DFT results

| Compound | Space group | Case | experiment | Method | Remark | Computed energy band gap [eV] |
|---|---|---|---|---|---|---|
| CsO3Br | No. 160 | - | - | HSE06 hybrid DFT | - | 5.4 |
| ZnSiAs2 (zinc silicon arsenide) | No. 156 | - | ZnSiAs2 (chalcopyrite, I-42d): band gap = 1.74 eV (298 K, pseudodirect) | RPBE | - | 0.0 |
| ordered W0.5Mo0.5SSe | No. 156 | +3% equibiaxial strain in (0001) | W0.5Mo0.5SSe (alloy, P63/mmc): optical gap = 1.74 eV (nanostructure, UV-Vis absorbance) | GW (G0W0@LDA) | doubtful | 0.9 |
| TaWCo6 | No. 187 | ε_[0001] = -1%, uniaxial | - | MS2 | - | 0.0 |